{"formula": "CrAs2", "sg": "Pnn2", "case": "at 5 GPa", "xc": "r²SCAN", "net magnetic moment μ [μB/atom]": 0.00}
{"formula": "YAgSSe", "sg": "P21", "xc": "LAK", "m_h* (harmonic average over directions) [m0]": 0.598}
{"formula": "Zr2TiPd2Ni2As4", "sg": "Pm", "xc": "GGA-PBEsol", "compression modulus [GPa]": 147}
{"formula": "Y6N5F", "sg": "C2/m", "case": "+2% biaxial strain parallel to (001)", "xc": "optB88-vdW", "near-Fermi-level density of states (DOS, window half-width ≈ 0.4 eV) [states/eV per atom]": 0.218}
{"formula": "Li3SbSSe3", "sg": "R3m", "xc": "r²SCAN", "wavenumber of the lowest-lying optical phonon at the Brillouin zone centre (negative if imaginary) [cm⁻¹]": 59.20}
{"formula": "Pt2Co5Ni3", "sg": "P3m1", "xc": "GGA-PBEsol", "cell volume per atom [Å³/atom]": 11.6}
{"formula": "Ga4SnSb2Te", "sg": "Fmm2", "xc": "HSE06", "computed energy gap [eV]": 0.36}
{"formula": "Mg2Y2Rh4SnSi3", "sg": "P-1", "case": "P-1 order with 42% unlike pairs", "xc": "HSE06", "near-Fermi-level density of states (DOS, window half-width ≈ 0.4 eV) [states/eV per atom]": 0.348}
{"formula": "BaLiBi", "sg": "P63/mmc", "case": "[0001], [1-100] shear strain component = +3.6%", "xc": "MACE-MPA-0 (machine-learned potential)", "ΔE vs. the undeformed cell [meV/atom]": 2.911, "shear stress σ_s [GPa]": 0.775}
{"formula": "cubic Mn3Ga", "sg": "Fm-3m", "case": "(111) biaxial strain, ε_∥ = +3%, ε_⊥ = 0", "xc": "MACE-MPA-0 (machine-learned potential)", "ΔE vs. the undeformed cell [meV/atom]": 22.41, "mean in-plane stress σ_∥ (positive = tensile) [GPa]": 8.987}
{"formula": "Lu6TeO12", "sg": "R-3", "case": "at the lattice parameters of Bi6TeO12", "xc": "r²SCAN", "Debye temperature from elastic constants [K]": 325.4}
{"formula": "HfMnTe4", "sg": "P-3m1", "xc": "MGGAC", "near-Fermi-level density of states (DOS, window half-width ≈ 0.2 eV) [states/eV per atom]": 0.308, "spin polarisation in the vicinity of the Fermi level [%]": 71.75, "max. atomic spin moment m_s [μ_B]": 3.743}
{"formula": "HfAuF6", "sg": "R-3", "xc": "LDA", "remark": "doubtful: it includes the strain energy of another functional's geometry", "ΔH_f [eV atom⁻¹]": -2.73}
{"formula": "CuAsN2", "sg": "P1", "xc": "GGA-PBEsol", "near-Fermi-level density of states (DOS, window half-width ≈ 0.4 eV) [states/eV per atom]": 0.447, "energy relative to the I-42d ordering [meV/atom]": 167.8}
{"formula": "KZnBi", "sg": "P4/nmm", "xc": "GGA-PBEsol", "ΔH_f [eV atom⁻¹]": -0.25}
{"formula": "BaLaN", "sg": "P4/nmm", "xc": "r²SCAN", "lattice constant a [Å]": 4.622, "length of lattice vector c [Å]": 9.052, "mass per unit volume [g/cm^3]": 4.985, "avg. NN distance r_NN [Å]": 2.903}
{"formula": "SnPb7Se4Te4", "sg": "Pm", "case": "-2.4% biaxial strain parallel to (010)", "xc": "r²SCAN+rVV10", "cell volume per atom [Å³/atom]": 30.4}
{"formula": "SrBi2PbO6", "sg": "R3", "xc": "SevenNet-0 (machine-learned potential)", "compression modulus [GPa]": 66}
{"formula": "Ta2Si5C7", "sg": "R3m", "xc": "GGA-PBEsol", "computed energy gap [eV]": 0.00}
{"formula": "Sc4Pt2AuNi", "sg": "R-3m", "case": "at 8 GPa", "xc": "r²SCAN", "cell volume per atom [Å³/atom]": 16.8}
{"formula": "Fe2CdSi", "sg": "P4/mmm", "xc": "GGA-PBEsol", "cell volume per atom [Å³/atom]": 12.6}
{"formula": "TiPdPb", "sg": "F-43m", "xc": "r²SCAN", "ΔH_f [eV atom⁻¹]": -0.39}
{"formula": "rosiaite-type PbSb2O6", "case": "-4.5% biaxial strain parallel to (0001)", "xc": "GGA-PBEsol", "computed energy gap [eV]": 2.43, "measured": "unstrained PbSb2O6 (P-31m): band gap 3.54 eV (powder, UV-vis diffuse reflectance)"}
{"formula": "C4H8N2O3", "sg": "P21", "case": "under an applied pressure of 2 GPa", "xc": "HSE06+BSE", "exciton binding energy (lowest direct state) [eV]": 2.735, "first bright exciton energy E_X [eV]": 5.232, "refractive index at 589 nm including excitonic effects": 1.746}
{"formula": "FeW3", "sg": "Fm-3m", "xc": "r²SCAN", "remark": "without LO-TO splitting", "highest Γ-point phonon frequency [cm⁻¹]": 213}
{"formula": "SiBr3At", "sg": "Pmn21", "xc": "r²SCAN+D3(BJ)", "m_h* (harmonic average over directions) [m0]": 1.428}
{"formula": "NbPt3", "sg": "Pm-3m", "case": "at the lattice parameters of NbIr3", "xc": "optB88-vdW", "near-Fermi-level density of states (DOS, window half-width ≈ 0.2 eV) [states/eV per atom]": 1.294, "mean carrier speed at the Fermi energy [10⁵ m/s]": 2.640, "Voigt–Reuss–Hill shear modulus [GPa]": 104.7, "aggregate Young's modulus Y (VRH) [GPa]": 284.6, "c11 [GPa]": 447.9, "c12 [GPa]": 281.0}
{"formula": "Ga4PAsSb2", "sg": "I-42m", "xc": "evGW0@r²SCAN", "computed minimum direct band gap [eV]": 1.199}
{"formula": "Nb6Re7", "sg": "R-3m", "xc": "GGA-PBEsol", "mass per unit volume [g/cm^3]": 14.45, "avg. NN distance r_NN [Å]": 2.664, "lattice constant a [Å]": 5.161, "length of lattice vector c [Å]": 27.80, "mean radius of the first coordination shell around the rhenium site [Å]": 2.782}
{"formula": "FeCoPtNi", "sg": "Pmmm", "xc": "PBEsol+SOC", "net magnetic moment μ [μB/atom]": 1.36, "measured": "Fe0.25Co0.25Ni0.25Pt0.25 (alloy, Fm-3m): saturation moment per atom 1.464 μB (magnetization isotherm at 50 K)"}
{"formula": "Mo3TaS7Te", "sg": "Pm", "xc": "optPBE-vdW", "near-Fermi-level density of states (DOS, window half-width ≈ 0.4 eV) [states/eV per atom]": 0.356}
{"formula": "Hf3Ga3Al2", "sg": "Pmmm", "xc": "rev-vdW-DF2", "cell volume per atom [Å³/atom]": 17.9}